We ran DFT (PBEsol) on ordered FeSi₀.₂₅Ge₀.₇₅ (Im3̄m, #229) and found that its volume is 11.3 Å3/atom.
We ran r2SCAN meta-GGA on CuBiZrS₄ (Imma, #74) (at p = 2 GPa) and found that its volume is 21.7 Å3/atom.
When Sc2Se (P-3m1) is calculated with r2SCAN meta-GGA, the volume is 22.8 Å3/atom.
When Sr₂Sb₂O₂S₃ (C2/m, #12) (ε_biax = -2.4% in the (001) plane) is calculated with r2SCAN meta-GGA, the volume is 21.3 Å3/atom.
We ran r2SCAN meta-GGA on InGaAsSb (Cc, #9) and found that its volume is 28.5 Å3/atom.
When YSi2NbO8 (I-4m2) is calculated with DFT-LDA, the volume is 10.7 Å3/atom.
When MgYCu₂Ga₂ (P3̄m1, #164) is calculated with PET-OMat-S (machine-learned potential), the volume is 17.7 Å3/atom.
When Ba₄SeS₂Te (Pmmm, #47) (+1.5% [001] uniaxial strain) is calculated with r2SCAN meta-GGA, the volume is 37.1 Å3/atom.
When LaAlSeS (Pm, #6) (ε_biax = +0.8% in the (001) plane) is calculated with r2SCAN meta-GGA, the volume is 24.2 Å3/atom.
When 1T-tin(IV) sulfide (at p = 1.5 GPa) is calculated with r2SCAN+rVV10, the volume is 22.0 Å3/atom.
When Zn₅Se₂S₂Te (Imm2, #44) is calculated with Stillinger-Weber (force field), the volume is 22.8 Å3/atom.
We ran DFT (PBEsol) on TiNi5Al4 (P4/mmm) and found that its volume is 12.0 Å3/atom.
We ran r2SCAN+SOC on BaCaAg₂As₂ (P3̄m1, #164) (ε_biax = -2% in the (112̄0) plane) and found that its volume is 24.1 Å3/atom.
When CsKTl₂Pb₂ (P4mm, #99) is calculated with DFT (PBEsol), the volume is 38.3 Å3/atom.
When HfAuCu₄ (F4̄3m, #216) (at p = 4 GPa) is calculated with optB86b-vdW, the volume is 13.4 Å3/atom.
We ran vdW-DF3-opt2 on Ir₂PtCu₂Al₃ (Cmm2, #35) and found that its volume is 13.7 Å3/atom.
We ran PET-MAD-S 1.6 (machine-learned potential) on AlB₃As₄ (R3m, #160) and found that its volume is 15.8 Å3/atom.
We ran r2SCAN+SOC on SrMgLa₂ (Fm3̄m, #225) and found that its volume is 37.0 Å3/atom.
When LiCaZrAu (F4̄3m, #216) is calculated with AM05+SOC, the volume is 20.8 Å3/atom.
We ran rVV10 on WPt₂S₆ (C2/m, #12) and found that its volume is 20.4 Å3/atom.
When HfTaWMo (Pmmm, #47) is calculated with vdW-DF2, the volume is 18.7 Å3/atom.
We ran r2SCAN meta-GGA on MgZnZr2Rh2 (Imma) and found that its volume is 17.0 Å3/atom.
We ran DFT (PBEsol) on Ru₂HfSi (P4/mmm, #123) and found that its volume is 14.3 Å3/atom.
When VW₂B₂ (P4/mbm, #127) is calculated with HISS+SOC, the volume is 10.6 Å3/atom.
When bismuth monotelluride (Fm3̄m, #225) is calculated with r2SCAN meta-GGA, the volume is 33.9 Å3/atom. Measurements on it find a volume of 33.85 Å³/atom (diffraction).
We ran DFT (PBEsol) on Li₂HgSnSeTe₃ (Cm, #8) (+2.4% [010] uniaxial strain) and found that its volume is 30.3 Å3/atom.
We ran DFT (PBEsol) on RbSnSe₂F (P2₁/m, #11) and found that its volume is 25.7 Å3/atom.
When GeO2 (Pna21) is calculated with ωB97X, the volume is 15.9 Å3/atom. In the lab, GeO2 (P42/mnm) shows a volume of 9.26 Å³/atom (diffraction).
When V₂MoPd (P4/nmm, #129) is calculated with r2SCAN-L, the volume is 14.5 Å3/atom.
When Cu₂HgPbS₄ (I4̄2m, #121) is calculated with PET-OMAD-S (machine-learned potential), the volume is 21.6 Å3/atom.
We ran DFT-LDA on RbCaH2F (P4/mmm) and found that its volume is 16.5 Å3/atom.
We ran DFT (PBEsol) on Mg₃HgZn₄Te₈ (P3m1, #156) and found that its volume is 30.7 Å3/atom.